Formula	Space group	Case	Functional	Remark	Result	experiment
cubic neodymium hexaboride (NdB₆)	Pm-3m	-	PBE	not the ground state	density of states within about 0.2 eV of the Fermi level 1.993 states/eV per atom; spin polarisation near the Fermi level 96.34 %; largest spin moment on one atom 3.164 μB	ordered moment = 1.74 μB (for Nd, roughly)
LaScAl2O6	Imm2	+0.5% uniaxial strain along [001]	PBE	-	energy relative to the unstrained cell 0.220 meV/atom; uniaxial stress, positive in tension 1.547 GPa	-